Simulation summary

Within GW (G₀W₀@PBEsol), SnGeO3 in Amm2 is found to have a calculated smallest direct gap of 4.225 eV.
Al4MgZnO8 in F-43m, #216 ((111) plane strained biaxially by +2%) was studied in DFT-r2SCAN, where its calculated smallest direct gap equals 4.602 eV.
Hf2ZrS6 in C2/m (+3% biaxial strain in the (001) plane) was studied in DFT (LDA), where its calculated smallest direct gap equals 0.905 eV.
LiCoO2 in P63mc, #186 was studied in GW (G₀W₀@PBE), where its calculated smallest direct gap equals 1.954 eV.
Within PBE0, CaTiO3 in Amm2, #38 is found to have a calculated smallest direct gap of 5.168 eV. Experiment gives CaTiO3 (orthorhombic perovskite, Pnma) a smallest direct gap of 3.5 eV (Gamma-Gamma, approximate).
Within GW (G₀W₀@PBE), rock-salt NaBr is found to have a calculated smallest direct gap of 6.765 eV. Experimentally, it has a band gap of 7.5 eV (NaCl structure, approximate value).
KO3Br in R3m, #160 was studied in GW (G₀W₀@PBE) (remark: doubtful: the step to a band edge, which was taken from another method's bands, may not hold here), where its calculated smallest direct gap equals 6.122 eV.
GaAl3N4 in P3m1 (+1.5% biaxial strain in the (0001) plane) was studied in PBE0@PBE, where its calculated smallest direct gap equals 5.207 eV. In the lab, Al0.75Ga0.25N (alloy, wurtzite, P63mc) shows a band gap of 5.25 eV (film, 300 K, deep-UV photoluminescence).
Within GW (G₀W₀@LDA), cubic perovskite BaTiO3 (+5.4% shear deformation between [110] and [001]) is found to have a calculated smallest direct gap of 3.019 eV. Experiment gives unstrained BaTiO3 (Pm-3m) a band gap of 3.41 eV (thermal gap from high-temperature equilibrium conductivity (above 600 C), conductivity minimum vs PO2).
CuAu-ordered Ga0.5Al0.5N in P-4m2, #115 was studied in PBE+D3(BJ), where its calculated smallest direct gap equals 2.805 eV.
Cd3STe2 in I-4m2, #119 was studied in WC, where its calculated smallest direct gap equals 0.383 eV.
Within DFT-PBE, HfZr2TiS8 in Amm2 is found to have a calculated smallest direct gap of 1.134 eV.
Within DFT-PBE, Pb3Ti2SnO9 in Cm, #8 (-2% axial strain in the [001] direction) is found to have a calculated smallest direct gap of 2.233 eV.
Within HSE06@PBE, Cs2PdC2 in P-3m1 is found to have a calculated smallest direct gap of 2.794 eV.
K2CdF2Br2 in P4/mmm was studied in HSE06@PBE, where its calculated smallest direct gap equals 4.691 eV.
hexagonal LiO ((0001) plane strained biaxially by +1.5%) was studied in DFT (LDA), where its calculated smallest direct gap equals 2.185 eV. As measured, unstrained LiO (P63/mmc) has an optical gap of 3.0 eV (powder, 295 K, UV/Vis diffuse reflectance).
Y3TaO7 in Cmcm, #63 was studied in HSE06@PBE, where its calculated smallest direct gap equals 5.471 eV.
Within GFN1-xTB (tight binding), Zr2WMoS8 in P3m1, #156 (-0.75% axial strain in the [1-100] direction) (remark: doubtful: it relaxed to a cell whose proportions differ from the given one's by over 8%) is found to have a calculated smallest direct gap of 0.455 eV.
Within PBE0, tetragonal SrTiO3 in I4/mcm, #140 ((001) plane strained biaxially by -3%) is found to have a calculated smallest direct gap of 4.325 eV. In experiments on unstrained SrTiO3 (perovskite, I4/mcm), the band gap is 3.26 eV (single crystal, 3 K, optical absorption).
Within GLLB-SC, Sn3S5Se in P3m1 is found to have a calculated smallest direct gap of 2.031 eV.
Within GW (G₀W₀@LDA), 3C-GaP is found to have a calculated smallest direct gap of 2.672 eV. Measurements on GaP (F-43m) find a smallest direct gap of 2.78 eV (298 K, at zone centre).
rhombohedral double perovskite Ba2BiTaO6 ((0001) plane strained biaxially by -0.8%) was studied in DFT-PBE, where its calculated smallest direct gap equals 2.565 eV. As measured, Ba2BiTaO6 (R-3) has a band gap of 3.2 eV (film, 40 nm, optical absorption).
Within DFT-PBEsol, w-BN ((0001) plane strained biaxially by +3%) is found to have a calculated smallest direct gap of 7.756 eV. In the lab, BN (hexagonal (layered), P63/mmc) shows a smallest direct gap of 6.42 eV (film, 300 K, photocurrent excitation spectroscopy).
α-ZnCl2 was studied in DFT-r2SCAN, where its calculated smallest direct gap equals 4.712 eV.